r2SCAN+U+rVV10 predicts that Fe3Br5F (space group P31m) has a largest atom-resolved magnetic moment of 3.47 Bohr magnetons, a magnetic polarization J of 0.00 T and a ferromagnetic stabilization energy relative to the lowest competing magnetic order of -1 meV per magnetic atom.
r2SCAN+U gives quadruple perovskite YCu3Fe4O12 (space group #204) a largest atom-resolved magnetic moment of 3.90 Bohr magnetons, a magnetic polarization J of 0.00 T and a ferromagnetic stabilization energy relative to the lowest competing magnetic order of -200 meV per magnetic atom.
Measurements on Mn2SiO4 (tephroite, Pnma) find an ordered moment of 2.56 μB (single crystal, for Mn, 20 K, M1 site, antiferromagnetic component, in applied magnetic field, polarized neutron diffraction). r2SCAN+U gives Mn2SiO4 (space group Imma) a largest atom-resolved magnetic moment of 4.24 Bohr magnetons, a magnetic polarization J of 0.00 T and a ferromagnetic stabilization energy relative to the lowest competing magnetic order of -62 meV per magnetic atom.
r2SCAN+rVV10 gives SrCoOSe (space group P63mc) a largest atom-resolved magnetic moment of 2.16 Bohr magnetons and a magnetic polarization J of 0.00 T.
PBE gives the cobalt platinum germanide Co6PtGe (space group #25) a largest atom-resolved magnetic moment of 1.61 Bohr magnetons, a magnetic polarization J of 1.15 T, a magnitude of the spin polarisation P at the Fermi energy of 63 % and a ferromagnetic stabilization energy relative to the lowest competing magnetic order of 60 meV per magnetic atom.
Measurements on CaFeO3 (Pnma) find an ordered moment of 3.5 μB (for Fe, the larger of two Fe moments, in a spiral model, at 15 K, by neutron diffraction, on a powder). r2SCAN+U predicts that CaFeO3 (space group Pnma) has a largest atom-resolved magnetic moment of 3.65 Bohr magnetons and a ferromagnetic stabilization energy relative to the lowest competing magnetic order of 14.6 meV per magnetic atom.
r2SCAN+U gives WF3 (space group Pm-3m) a largest atom-resolved magnetic moment of 1.50 Bohr magnetons, a magnetic polarization J of 0.00 T and a ferromagnetic stabilization energy relative to the lowest competing magnetic order of -109.6 meV per magnetic atom.
r2SCAN predicts that the Y-Mn-Au compound Y3MnAu5 (space group #148) (remark: the magnetic order is undecided) has a largest atom-resolved magnetic moment of 4.21 Bohr magnetons, a magnetic polarization J of 0.00 T, a magnitude of the spin polarisation P at the Fermi energy of 0.0 % and a ferromagnetic stabilization energy relative to the lowest competing magnetic order of -4 meV per magnetic atom.